Simulation summary

1. Rb₂GeS₃ (C2/m, monoclinic): r²SCAN+rVV10 shear modulus μ 7 GPa, elastic modulus (E) 19 GPa
2. potassium sulfide (KS₉) (C2, monoclinic): DFT-PBEsol formation energy -0.19 eV atom⁻¹
3. sodium lanthanum oxide (R3̄m, rhombohedral): DFT (r2SCAN) surface energy weighted by Wulff facet area fractions 0.59 J m⁻², dominant facet family's share of the equilibrium crystal shape (ECS) area 48 %, flatness of the Wulff construction 1.62, degree of elongation of the equilibrium particle shape 1, sphericity of the equilibrium crystal shape 0.85, E_f of a 5 nm nanoparticle -2.734 eV atom⁻¹
4. tantalum mercury gallium carbide (Ta₄Hg₂GaC₂) (P6₃/mmc, hexagonal): DFT (r2SCAN) V/N 15.6 A^3/atom
5. orthorhombic perovskite calcium titanium trioxide: hybrid DFT (HSE06) calculated minimum direct band gap 3.95 eV, density 4.08 g/cm^3, energy above the lowest-energy combination of other phases -16 meV per atom [experiment: smallest direct gap = 3.5 eV (orthorhombic perovskite, Gamma-Gamma, approximate), density = 4.044 g/cm³ (perovskite, orthorhombic Pbnm, from unit cell)]
6. sodium gadolinium iodide (NaGdI₄) (P2/m, monoclinic): DFT (r2SCAN) formation energy -1.54 eV atom⁻¹
7. intermetallic Ni₇Pt (Fm3̄m, cubic): DFT (r2SCAN) net magnetic moment μ 0.70 Bohr magnetons per atom
8. OsSeS (P2₁3, cubic): hybrid DFT (HSE06) calculated minimum direct band gap 0.86 eV, calculated band-gap energy (incl. SOC) 0.44 eV
9. thallium gadolinium selenide (TlGdSe₂) (Fd3̄m, cubic): DFT (r2SCAN) V/N 29.6 A^3/atom
10. bismuth oxysulphide (Pnnm, orthorhombic): DFT (r2SCAN) ion-clamped dielectric constant (r²SCAN) 9.21
11. Cu₂Te₂Se (P1̄, triclinic): DFT (r2SCAN) net magnetic moment μ 0.00 Bohr magnetons per atom
12. InTeS (P21/c): r²SCAN+rVV10 net magnetic moment μ 0.00 Bohr magnetons per atom
13. Ba₂P₇Br (P2₁/m, monoclinic): DFT (r2SCAN) density 3.61 g/cm^3, energy above the lowest-energy combination of other phases -23 meV per atom, cohesive energy (E_coh) 3.85 eV atom⁻¹
14. In₃HgGe₃SbO₁₄ (R3̄m, rhombohedral): DFT (r2SCAN) net magnetic moment μ 0.00 Bohr magnetons per atom
15. Lu2Si2O7 (P41212), (201) surface: DFT (r2SCAN) (remark: perhaps lowered by a distortion) surface energy γ 1.47 J m⁻²
16. strontium calcium ruthenium oxide (Sr₂Ca₂Ru₂O₉) (P321, trigonal): hybrid DFT (HSE06) calculated E_gap 2.76 eV
17. intermetallic Ni₅Be₂Bi (P4/nmm, tetragonal): DFT (r2SCAN) calculated E_gap 0.00 eV
18. O3-lithium chromite: hybrid DFT (HSE06) V/N 8.7 A^3/atom [experiment: volume = 8.76 Å³/atom (diffraction)]
19. palladium aluminum telluride (PdAlTe₂) (I4̄2d, tetragonal), (110) face: r²SCAN+rVV10 E_vac − EF 5.10 eV
20. Zr₈Hf₄C₈S₅ (Pm, monoclinic): DFT (r2SCAN) density 7.49 g/cm^3, energy above the lowest-energy combination of other phases 48 meV per atom, cohesive energy (E_coh) 7.22 eV atom⁻¹, density of states at the Fermi level 0.19 per eV per atom
21. Li2Mg30Zn8O39 (Cmmm): DFT (r2SCAN) formation energy -2.63 eV atom⁻¹
22. cubic double perovskite barium yttrium niobate: PBEsol, with faces that a learned potential relaxed and DFT didn't formation energy of a 5 nm nanoparticle from MLIP-relaxed slabs (no DFT relaxation) -3.028 eV atom⁻¹
23. Ga₆MgGeP₈ (I4̄2m, tetragonal): DFT (r2SCAN) formation energy -0.48 eV atom⁻¹
24. CsIrTe2 (R-3m): r²SCAN+rVV10 net magnetic moment μ 0.00 Bohr magnetons per atom